{"compound": "La2Se3", "space_group": "R-3m", "method": "PBE+D3(BJ)", "volume [Å³ per atom]": 31.9}
{"compound": "Mo3ReS8", "space_group": "P-6m2", "system": "-3% biaxial strain in the (0001) plane", "method": "PBE+D3(BJ)", "volume [Å³ per atom]": 16.5}
{"compound": "Pt₂SSe₃", "space_group": "P2/m", "system": "-4.5% strain applied along the [010] axis", "method": "PBE+D3(BJ)", "volume [Å³ per atom]": 19.1}
{"compound": "fluorite-type CoSi₂", "measured": "volume 12.87 Å³/atom (diffraction)", "method": "optB88-vdW", "volume [Å³ per atom]": 12.9}
{"compound": "GaAl₅PAs₅", "space_group": "P3m1", "system": "-0.75% equibiaxial strain in (0001)", "method": "SevenNet-l3i5 (machine-learned potential)", "volume [Å³ per atom]": 18.2}
{"compound": "antifluorite Na₂Te", "measured": "volume 32.60 Å³/atom (diffraction)", "method": "PET-OMAD-S (machine-learned potential)", "volume [Å³ per atom]": 31.8}
{"compound": "Li₂TaNbO₆", "space_group": "R-3", "system": "+3% strain applied along the [11-20] axis", "method": "MACE-MPA-0 (machine-learned potential)", "volume [Å³ per atom]": 11.2}
{"compound": "ZrSnHf2Si4O16", "space_group": "Immm", "system": "-2.4% biaxial strain in the (001) plane", "method": "r2SCAN+D3(BJ)-ATM", "volume [Å³ per atom]": 9.8}
{"compound": "InAlPSb", "space_group": "P3m1", "system": "-0.8% equibiaxial strain in (10-10)", "method": "GGA-PBE", "volume [Å³ per atom]": 27.7}
{"compound": "Ga2AlP3", "space_group": "P3m1", "method": "LDA", "volume [Å³ per atom]": 19.7}
{"compound": "ZrTiSi₂", "space_group": "Cmmm", "method": "PET-OMAD-S (machine-learned potential)", "volume [Å³ per atom]": 15.9}
{"compound": "Cu₂CoSiS₄", "space_group": "I-42m", "measured": "volume 17.87 Å³/atom (diffraction)", "method": "r²SCAN", "volume [Å³ per atom]": 17.5}
{"compound": "Y2InGaS6", "space_group": "P-6m2", "system": "at 1.5 GPa", "method": "LDA", "volume [Å³ per atom]": 22.3}
{"compound": "10H-ZnS", "space_group": "P63mc", "system": "+1.6% biaxial strain in the (10-10) plane", "measured": "unstrained ZnS (10-layer polytype, P63mc): volume 19.76 Å³/atom (diffraction)", "method": "GGA-PBEsol", "volume [Å³ per atom]": 19.6}
{"compound": "Mg2ZnO3", "space_group": "C2/m", "method": "SevenNet-0 (machine-learned potential)", "volume [Å³ per atom]": 9.8}
{"compound": "perovskite BaSnO₃", "measured": "volume 13.87 Å³/atom (diffraction)", "method": "GGA-PBEsol", "volume [Å³ per atom]": 14.7}
{"compound": "Cd2SSe", "space_group": "P3m1", "system": "+0.5% uniaxial strain along [0001]", "method": "r2SCAN+D4", "volume [Å³ per atom]": 26.9}
{"compound": "GaTaCGe", "space_group": "P3m1", "system": "under 1.5 GPa pressure", "method": "PET-OMat-S (machine-learned potential)", "volume [Å³ per atom]": 16.2}
{"compound": "W₂CSi", "space_group": "R-3m", "method": "r²SCAN", "volume [Å³ per atom]": 12.6}
{"compound": "InGaAlP₃", "space_group": "P3m1", "method": "GGA-PBEsol", "volume [Å³ per atom]": 21.9}
{"compound": "La₃Al", "space_group": "Pm-3m", "method": "PET-OMat-S (machine-learned potential)", "volume [Å³ per atom]": 30.8}
{"compound": "Hf₂Zr₃MoN₆", "space_group": "Cm", "system": "-2.25% equibiaxial strain in (100)", "method": "GGA-PBE", "volume [Å³ per atom]": 11.3}
{"compound": "PbHfO₂S", "space_group": "P4/mmm", "system": "under 3 GPa pressure", "method": "GGA-PBEsol", "volume [Å³ per atom]": 16.8}
{"compound": "zinc-blende SiC", "system": "-3% equibiaxial strain in (001)", "measured": "unstrained SiC (F-43m): volume 10.35 Å³/atom (diffraction)", "method": "SCAN", "volume [Å³ per atom]": 9.9}
{"compound": "Sn₂SSe₃", "space_group": "P-3m1", "system": "P-3m1 ordering, 12% unlike pairs", "method": "r2SCAN+D3(BJ)", "volume [Å³ per atom]": 25.4}
{"compound": "W₅Mo₂", "space_group": "I4/mmm", "system": "+2.4% equibiaxial strain in (001)", "method": "GGA-PBEsol", "volume [Å³ per atom]": 16.2}
{"compound": "Sr6CN2Se", "space_group": "P4/mmm", "method": "PET-OMAD-S (machine-learned potential)", "volume [Å³ per atom]": 24.5}
{"compound": "AlAg", "space_group": "P4/nmm", "measured": "AlAg (R-3m): volume 17.18 Å³/atom (diffraction)", "method": "GGA-PBEsol", "volume [Å³ per atom]": 16.3}
{"compound": "Fe₂PtNi₅", "space_group": "Pmm2", "system": "+3% strain applied along the [001] axis", "method": "PET-OMat-S (machine-learned potential)", "volume [Å³ per atom]": 11.8}
{"compound": "rhombohedral InSe", "system": "+1.5% strain applied along the [11-20] axis", "method": "PBE+D3(BJ)", "volume [Å³ per atom]": 29.5}
{"compound": "TiMoN2", "space_group": "R-3m", "system": "at 12 GPa", "method": "r²SCAN", "volume [Å³ per atom]": 9.5}
{"compound": "NaLiMn₂S₄", "space_group": "Pmm2", "system": "+0.5% equibiaxial strain in (001)", "method": "GGA-PBE", "remark": "not the ground state", "volume [Å³ per atom]": 17.7}